{"compound": "Ag₃Bi₂ intermetallic", "space_group": "No. 164", "method": "DFT-PBEsol", "V/N [Å3/atom]": 24}
{"compound": "BAlPSb", "space_group": "P3m1", "system": "at 4 GPa", "method": "DFT-PBE", "V/N [Å3/atom]": 19}
{"compound": "barium calcium titanium oxide BaCaTi₂O₆", "space_group": "No. 123", "system": "+1.2% biaxial strain parallel to (110)", "method": "PET-OMat-S (machine-learned potential)", "V/N [Å3/atom]": 13}
{"compound": "silver chloride AgCl", "space_group": "No. 186", "method": "DFT-PBEsol", "V/N [Å3/atom]": 25, "expt.": "AgCl (Fm-3m): volume 21.33 Å³/atom (diffraction)"}
{"compound": "chalcopyrite AlCuTe₂", "method": "CHGNet 0.3.0 (machine-learned potential)", "V/N [Å3/atom]": 28}
{"compound": "HInO₂", "space_group": "No. 31", "system": "-1.5% axial strain in the [001] direction", "method": "PET-OMat-S (machine-learned potential)", "V/N [Å3/atom]": 10, "expt.": "unstrained HInO2 (Pmn21): volume 9.80 Å³/atom (diffraction)"}
{"compound": "Cs3Rb3CoO4", "space_group": "P63mc", "method": "PBE+U", "V/N [Å3/atom]": 25}
{"compound": "AlCu intermetallic", "space_group": "No. 166", "system": "-1.2% axial strain in the [0001] direction", "method": "DFT-PBEsol", "V/N [Å3/atom]": 13, "expt.": "unstrained AlCu (C2/m): volume 14.03 Å³/atom (diffraction)"}
{"compound": "vanadium platinum silicide VPtSi", "space_group": "No. 216", "system": "P = 16 GPa", "method": "DFT-PBE", "V/N [Å3/atom]": 15}
{"compound": "L12 PtNi₃", "method": "DFT-r2SCAN", "V/N [Å3/atom]": 12}
{"compound": "beta-AlLi", "system": "+2% axial strain in the [001] direction", "method": "PBE+D3(BJ)", "V/N [Å3/atom]": 15}
{"compound": "fcc Ca", "method": "DFT-PBEsol", "V/N [Å3/atom]": 41, "expt.": "volume 43.63 Å³/atom (299 K, diffraction)"}
{"compound": "BiSeS", "space_group": "C2/m", "method": "optB88-vdW", "V/N [Å3/atom]": 26}
{"compound": "Zr₂Hf₄C₃N₃", "space_group": "No. 8", "system": "+1.2% biaxial strain parallel to (010)", "method": "MACE-MPA-0 (machine-learned potential)", "V/N [Å3/atom]": 12}
{"compound": "alpha-V₂O₅", "method": "DFT-PBEsol", "V/N [Å3/atom]": 13, "expt.": "volume 12.80 Å³/atom (292 K, diffraction)"}
{"compound": "cubic BiAgCs₂Cl₆", "system": "-3.6% biaxial strain parallel to (111)", "method": "DFT-PBE", "V/N [Å3/atom]": 32, "expt.": "unstrained BiAgCs2Cl6 (Fm-3m): volume 31.43 Å³/atom (293 K, diffraction)"}